{"formula": "1T-PtSe2", "sg": "P-3m1", "case": "-3% uniaxial strain along [1-100], other dimensions held", "xc": "PBE+D3(BJ)", "remark": "without LO-TO splitting", "highest Γ-point phonon frequency [cm^-1]": 226}
{"formula": "Cu2Sb (dicopper antimonide)", "sg": "P4/nmm, tetragonal", "case": "(001) in-plane biaxial strain of -0.75%", "experimental value": "unstrained Cu2Sb (P4/nmm): volume 16.28 Å³/atom (diffraction)", "xc": "r2SCAN", "V/N [A^3/atom]": 16.0}
{"formula": "HfWSe2Te2", "case": "sheet", "xc": "HSE03", "calculated energy band gap [eV]": 0.00}
{"formula": "h-boron nitride", "sg": "P63/mmc, hexagonal", "case": "+1.5% biaxial strain in (0001), no Poisson relaxation", "experimental value": "BN (hexagonal (layered), P63/mmc): smallest direct gap 6.42 eV (film, 300 K, photocurrent excitation spectroscopy)", "xc": "LDA", "calculated minimum direct energy gap [eV]": 3.303}